[PBEsol] rhombohedral LiNbO₃(11-20) (R3c, #161), 10.3 Å film: calculated bandgap = 3.14 eV; vs measured: bulk LiNbO3 (R3c): optical gap 3.83 eV (optical absorption)
[HSE06@PBE] alpha-BeI2 (Ibam): calculated bandgap = 4.72 eV
[HSE06] MgZn₃Si₄N₈ (P1, #1): calculated bandgap = 4.72 eV
[PBE] Hf₂PbSiO₈ (I-4m2, #119): calculated bandgap = 2.24 eV
[PBEsol] Ga2Al3PAs4 (I-4m2), (100) surface, 8.0 Å film: calculated bandgap = 0.98 eV
[HSE06@PBE] wurtzite SiC(10-10), 5.4 Å film, hydrogen-capped: calculated bandgap = 4.48 eV; vs measured: bulk SiC (2H, P63mc): band gap 3.3 eV
[PBE] SrZn₂N₂(11-20) (P-3m1, #164), 3.6 Å film: calculated bandgap = 0.49 eV; vs measured: bulk SrZn2N2 (P-3m1): band gap 1.6 eV (powder)
[HSE06@PBE] Sb₂Se₂Te (R3m, #160), 2D slab, 1 layer: calculated bandgap = 1.10 eV
[revPBE] LaYGeI2 (R3m): calculated bandgap = 0.25 eV
[PBEsol+U] spinel MgFe₂O₄ (remark: not the ground state): calculated bandgap = 1.29 eV
[PBEsol+U] BaSrTi2O6 (I4mm): calculated bandgap = 2.17 eV; vs measured: BaSrTi2O6 (alloy, Pm-3m): band gap 3.46 eV (film, optical absorption edge)
[HSE06@PBE] InGa₂AlP₄(0 1 0) (Cm, #8), 3.9 Å film: calculated bandgap = 2.76 eV
[HSE06] YCN(0 1 0) (C2/m, #12), 3.7 Å film: calculated bandgap = 0.68 eV
[PBEsol] InAl6 (C2/m), (100) surface, 4.7 Å film: calculated bandgap = 0.00 eV
[HSE06@PBE] α-PtO2 (P-3m1): calculated bandgap = 2.82 eV; vs measured: PtO2 (P-3m1): band gap 1.8 eV (nanostructure, quoted from Jin et al.)
[PBE0@PBE] GeSiO₄ (P2₁/c, #14): calculated bandgap = 5.73 eV
[PBE+D3(BJ)] MgP₂TiS₆ (C2, #5), 2D slab, 2 layers (remark: not the ground state): calculated bandgap = 0.00 eV
[PBEsol+U] TiSiO₄(1 0 0) (Cmmm, #65), 9.4 Å film: calculated bandgap = 1.11 eV
[WC] NaCl-type MgSe: calculated bandgap = 1.76 eV; vs measured: MgSe (zincblende, F-43m): band gap 4.0 eV
[HSE06@PBE] 4H-ZnS (P63mc), (11-20) surface, 5.8 Å film: calculated bandgap = 3.74 eV; vs measured: bulk ZnS (4H, P63mc): band gap 3.85 eV
[LDA] α-Ti (P63/mmc), (10-10) surface, 20.1 Å film: calculated bandgap = 0.00 eV; vs measured: bulk Ti (P63/mmc): band gap 0 eV (a metal, no gap)
[PBEsol] Nb₂Cd₃Sb₄ (P-43m, #215): calculated bandgap = 0.00 eV
[r²SCAN] Zr3SiO8 (P2/m) (remark: doubtful): calculated bandgap = 3.19 eV
[PBEsol] FeCoSi₄(0 0 1) (C2/m, #12), 12.9 Å film (remark: doubtful): calculated bandgap = 0.00 eV